DFT results

Calculations on Ba₇Bi₃O₂ in I4/mmm with SevenNet-l3i5 (machine-learned potential) yield a B0 of 23 GPa.
With PBEsol, we obtain for Nb3Ru4In in R-3m a B0 of 234 GPa.
With HISS, we obtain for TaAu₃ in Fm3̄m a theoretical band gap of 0.00 eV.
With MGGAC, we obtain for stibnite Sb₂S₃ a median of the optical transition energies of 3.955 eV.
Calculations on PbHg₂Zn₃Se₆ in Pmm2 (cell parameters taken from CdHg₂Zn₃Se₆) with r²SCAN yield a theoretical lowest direct bandgap of 1.078 eV.
With WC, we obtain for Ti₃Co₂Cu₂ in I4/mmm (under 12 GPa pressure) a magnetic moment per atom of 0.00 μB per atom.
Calculations on Hf₂SnS₄Se₂ in P3m1 ((0001) in-plane biaxial strain of +0.75%) with LDA yield a ΔE vs. the undeformed cell of 1.151 meV atom⁻¹ and an average in-plane stress (σxx + σyy)/2 (tensile > 0) of 1.183 GPa.
Calculations on YSc₂GaN₄ in Cm with PBEsol yield an εs of 48.0.
With r²SCAN, we obtain for pyrochlore Lu2V2O7 in Fd-3m (spins ferromagnetic) a density of states within about 0.4 eV of the Fermi energy of 0.226 states/eV per atom, a spin polarization near EF of 99.98 % and a largest single-site spin moment (m_max) of 1.012 μ_B. Experiment gives Lu2V2O7 (Fd-3m) an ordered moment of 0.97 μB (powder, for V, 5 K, SQUID saturation moment per V).
Calculations on TiIn₂AlO₆ in R3 with r²SCAN yield a D_calc of 6.072 g/cc, an average nearest-neighbor distance of 1.978 Å, a unit cell dimension a of 5.254 Å, a cell length c of 13.74 Å and a Ti-site bond length averaged over the 6 nearest neighbours of 2.059 Å.
With WC, we obtain for Sr₄As₂ClBr in P1̄ (P2/m configuration) a theoretical band gap of 1.47 eV.
Calculations on Ba2NiAg3Si2 in P3m1 (at 6 GPa) with r²SCAN yield an atomic volume of 21.9 Å³/atom.
With LDA, we obtain for MnHgSSe in P3m1 (remark: not the ground state) a density of states within about 0.2 eV of the Fermi energy of 0.195 states/eV per atom, a mean magnitude of the group velocity on the Fermi surface of 1.947 10⁵ m/s, a spin polarization near EF of -35.06 % and a largest single-site spin moment (m_max) of 4.083 μ_B.
With LDA, we obtain for Zr2CoPtCu2In2 in P-4m2 a magnetic moment per atom of 0.00 μB per atom.
With PBEsol, we obtain for Sc₂Co₄SnGe in P4/nmm (cell parameters taken from Sc₂Ir₄SnGe) a density of states within about 0.4 eV of the Fermi energy of 0.842 states/eV per atom, a Hill shear modulus of 47.73 GPa, an E_Hill of 118.8 GPa, a second-order elastic constant C11 of 138.4 GPa, a second-order elastic constant C12 of 74.86 GPa and a second-order elastic constant C13 of 45.57 GPa.
Calculations on VS2H in R3m (+3% uniaxial strain along [1-100]) with B1WC yield a theoretical band gap of 1.79 eV.
Calculations on Hf₃TiO₈ in R3̄m (under 12 GPa pressure) with PBEsol yield a theoretical lowest direct bandgap of 2.130 eV.
Calculations on V3Si5Ge in C2 with PET-MAD-S 1.6 (machine-learned potential) yield a frequency of the lowest Γ-point optical mode (negative values denote imaginary frequencies) of 160.5 cm^-1.
Calculations on Al₄ZrGeS₁₀ in Amm2 ((100) in-plane biaxial strain of +1%) with r²SCAN yield an atomic volume of 20.9 Å³/atom.
Calculations on TlAlPAs in Cm with MACE-MPA-0 (machine-learned potential) yield an atomic volume of 25.4 Å³/atom.
With LDA, we obtain for Cu₂Ni₃Sn₂ in Cm (shear strain of +1.5% between the [100] and [010] directions) a density of states within about 0.2 eV of the Fermi energy of 0.644 states/eV per atom.
With PBEsol, we obtain for Lu₂CS in R3̄m an atomic volume of 16.8 Å³/atom.
With rVV10, we obtain for C₂₂H₄F₈O₂ in P1̄ (remark: without LO-TO splitting) a highest optical phonon frequency at Γ of 3145 cm^-1.
Calculations on Co₃Ni₄ in C2/m with PBEsol+SOC yield a magnetic moment per atom of 1.08 μB per atom.